trigonal C3 Si2 Ta1 [P3m1, No. 156] by DFT-r2SCAN -> lattice constant a 3.172 Å, lattice constant c 16.00 Å
SnGeO4 [Cmmm], (100) surface, 6.5 Å film by PBE+D3(BJ) -> electron affinity 6.87 eV
monoclinic C1 Na4 O6 Zr1(100) [C2, No. 5], 9.3-Å-thick slab by HSE06@PBE -> ionization energy 5.63 eV
orthorhombic Cr2 Ge6 Mo1 [C222, No. 21] by DFT-PBEsol (remark: doubtful: the gap is so narrow that the bands may be crossed or inverted) -> calculated smallest direct gap 0.121 eV
rhombohedral Pb5 S4 Se1 [R-3m, No. 166] by DFT (LDA) (remark: doubtful: the gap is so narrow that the bands may be inverted) -> hole mass (harmonic mean over directions) 0.096 m_e
monoclinic Pt1 S2 Se2 Sn1 [C2/m, No. 12], 2D sheet, layer count 1 by DFT (LDA) -> electron affinity 4.92 eV
monoclinic Bi2 Sb2 Se1 Te5 [P2/m, No. 10], 2D sheet, N = 2 layers by PBE+D3(BJ) -> mean distance to the nearest neighbour 3.023 Å, height between the outermost atoms 17.52 Å, mean spacing of the layers 10.01 Å
tetragonal Ag1 Co1 [P4/mmm, No. 123] by DFT-PBEsol -> net moment 0.86 μB/atom
orthorhombic O4 Ti1 Zr1 [Pmc21, No. 26], neutral missing Ti atom, calculated in a cell of 24 atoms by DFT-PBEsol (remark: doubtful) -> largest spin moment on one atom 0.602 μB
Zn2SeTe [P3m1], (11-20) surface, 6.3 Å film by DFT-r2SCAN -> ionization energy 5.89 eV
monoclinic Ge3 S1 Se3 Sn1 [Pm, No. 6], neutral missing Ge atom (next to 1 S and 2 Se), calculated in a cell of 32 atoms by DFT-HSE06 -> calculated widest gap near the Fermi level 1.118 eV, calculated gap between filled and empty levels 0.097 eV
rhombohedral Cd2 Hg2 Se1 Te3 [R3m, No. 160] by DFT-r2SCAN -> energy of formation -0.39 eV/atom
monoclinic Al5 Ga1(100) [C2/m, No. 12], 18.1-Å-thick slab by DFT-r2SCAN (remark: doubtful: it includes the strain energy of another functional's geometry) -> surface energy 1.07 J/m2
orthorhombic GeS, 2D sheet, layer count 1 by DFT (LDA) -> electron affinity 3.81 eV; vs measured: GeS (Pnma): electron affinity 4.11 eV (photoemission ionisation energy minus band gap)
Ta3CN2 [Amm2], (010) surface, 4.6 Å film by DFT-PBEsol -> work function 4.36 eV
hexagonal Sn(0001) [P63/mmc, No. 194], 7.7 Å film with H-terminated surfaces by DFT-PBE -> electron affinity 4.58 eV
tetragonal Al1 Ga1 N4 Sc2(110) [P4/mmm, No. 123], 10.8-Å-thick slab by DFT-PBE -> ionization energy 3.73 eV
Al1 As3 Ga1 In1, (010)-oriented film, thickness ≈ 10 Å, indexed as {100} in the underlying tetragonal cell, Sb substituted for the outermost As by PBE+D3 -> electron affinity 4.08 eV
monoclinic N3 Sc2 Y1 [P2/m, No. 10], neutral antisite Y on the Sc sublattice (site 1 of 3), 24-site supercell, all Δμ = 0 relative to the elemental phases by DFT-r2SCAN -> defect formation energy 0.39 eV
Ga3As2Sb [Imm2], (010) surface, 18.6 Å film by DFT-r2SCAN -> calculated band gap 0.80 eV
beta-Si3N4, neutral missing N atom (site 1 of 2), calculated in a cell of 28 atoms by DFT-r2SCAN -> net spin moment of the cell 1 μB, largest spin moment on one atom 0.111 μB
monoclinic Hf1 S1 Se1 [P2/m, No. 10], 2D sheet, N = 2 layers by PBE+D3(BJ) -> ionization energy 5.71 eV
hexagonal Se1 Te1 W1 [P-6m2, No. 187], I replacing Se, 1 in every 8 substituted by PBE+D3(BJ) -> substitution energy 1.63 eV
rock-salt NaF(001), 13.9-Å-thick slab by SCAN (remark: doubtful: it includes the strain energy of another functional's geometry) -> surface energy 0.40 J/m2